Simulation summary

| Crystal | Space group | System | Functional | Remark | Result | experiment |
|---|---|---|---|---|---|---|
| PtAg | - | film, in (10-11) orientation,, film thickness ca. 9 Å, Miller–Bravais indices {20-21} in the hexagonal parent, Au substitution at the outermost Ag positions | PBEsol | - | electronic density of states near the Fermi level (within about 0.2 eV) 0.855 states/eV per atom | - |
| scheelite-type barium molybdate | - | Er incorporated on the Mo sublattice (Er_{Mo}), sublattice concentration 1/4 | HSE06 | - | calculated energy of the lowest unoccupied state relative to the highest occupied state 2.191 eV; cell spin magnetic moment 6 Bohr magnetons; max. atomic spin moment m_s 3.054 Bohr magnetons | - |
| Hf5S7Se3 | - | sheet | PBEsol | - | E_vac − E_CBM 5.1 eV | - |
| hafnium silicon telluride (HfSiTe) | P4/nmm, No. 129 | - | PET-OMat-S (machine-learned potential) | doubtful: it relaxed to a cell whose proportions differ from the given one's by over 8% | V/N 24 A^3/atom | volume = 21.84 Å³/atom (diffraction) |